Computed values

KCu<sub>3</sub>Mg<sub>2</sub>Ru<sub>2</sub>O<sub>12</sub> in Pn-3
functional: r2SCAN+U
volume: 10.3 Å³ per atom

(NH<sub>4</sub>)<sub>3</sub>NaLiAl<sub>7</sub>SnF<sub>30</sub> in P1
functional: HSE06 hybrid DFT
volume: 10.6 Å³ per atom

Fe<sub>2</sub>ZnGa<sub>3</sub>Ge<sub>2</sub> in P2<sub>1</sub>/c
functional: r2SCAN meta-GGA
volume: 15.4 Å³ per atom

Fe<sub>5</sub>AgSe<sub>2</sub> in Cmcm
functional: r2SCAN+rVV10
volume: 16.8 Å³ per atom

LiCa6Ni3O12 in P1
functional: r2SCAN meta-GGA
volume: 11.1 Å³ per atom

NbMo6S8 in R-3
functional: r2SCAN meta-GGA
volume: 17.3 Å³ per atom

In<sub>2</sub>SbAs in P-4m2
functional: r2SCAN+rVV10
volume: 31.3 Å³ per atom

Y<sub>2</sub>BiO<sub>5</sub> in P2<sub>1</sub>/c
functional: r2SCAN+rVV10
volume: 14.3 Å³ per atom

Sc3InSe4 in P2/m
functional: r2SCAN+rVV10
volume: 22.9 Å³ per atom

Co2NaS4 in P2/m
functional: r2SCAN meta-GGA
volume: 18.0 Å³ per atom

Zn2Nb2Se5 in P-3m1, no spin
functional: r2SCAN+rVV10
volume: 21.1 Å³ per atom

KCaGd2Y3O5Cl6 in Cm
functional: r2SCAN meta-GGA
volume: 23.2 Å³ per atom

CoPd<sub>7</sub>Se<sub>8</sub> in P-4
functional: r2SCAN meta-GGA
volume: 19.8 Å³ per atom

CaMo in Cmcm
functional: r2SCAN meta-GGA
volume: 29.1 Å³ per atom

Sr<sub>6</sub>Ti<sub>9</sub>ReO<sub>26</sub> in P-3m1
functional: r2SCAN+U
volume: 11.7 Å³ per atom

Mg<sub>3</sub>MnFe<sub>4</sub>Mo<sub>4</sub>O<sub>16</sub> in Cm
functional: r2SCAN+U
volume: 11.4 Å³ per atom

BiRuTaO<sub>7</sub> in P1, no spin
functional: r2SCAN+rVV10
volume: 12.4 Å³ per atom

Co3P4 in P21/m, no spin
functional: r2SCAN+rVV10
volume: 12.6 Å³ per atom

Sc4CoPd3Sb4 in P-43m
functional: r2SCAN meta-GGA
volume: 20.6 Å³ per atom

copper(II) metaborate (CuB2O4) in I41/amd, tetragonal
functional: r2SCAN+U
volume: 10.2 Å³ per atom
measured: CuB2O4 (I-42d): volume 8.90 Å³/atom (diffraction)

CaTiRhAgBi<sub>3</sub> in P4/nmm
functional: r2SCAN meta-GGA
volume: 24.7 Å³ per atom

KCaGd<sub>3</sub>Y<sub>2</sub>O<sub>5</sub>Cl<sub>6</sub> in P31m
functional: r2SCAN meta-GGA
volume: 23.5 Å³ per atom

Co3WN5 in P3m1
functional: r2SCAN meta-GGA
volume: 10.5 Å³ per atom

KAl23O34 in Amm2
functional: HSE06 hybrid DFT
volume: 10.6 Å³ per atom

BeMnO<sub>2</sub> in I-42d
functional: r2SCAN+U
volume: 9.5 Å³ per atom

Cr<sub>3</sub>O<sub>8</sub> in P4<sub>2</sub>/mcm
functional: r2SCAN+U
volume: 20.7 Å³ per atom

AlNb2O6 in P42/mnm
functional: DFT (PBEsol)
volume: 10.7 Å³ per atom

YTiF<sub>7</sub> in Pmmn
functional: r2SCAN+rVV10
volume: 12.1 Å³ per atom

NaCu<sub>2</sub>O<sub>2</sub> in Pnma
functional: r2SCAN+U
volume: 11.8 Å³ per atom

Sc<sub>3</sub>VO in P4/mmm
functional: r2SCAN meta-GGA
volume: 17.6 Å³ per atom

Mg<sub>2</sub>Ta<sub>2</sub>O<sub>5</sub> in P-1
functional: r2SCAN meta-GGA
volume: 11.3 Å³ per atom

Hf<sub>2</sub>NbFe in P3m1
functional: r2SCAN meta-GGA
volume: 18.2 Å³ per atom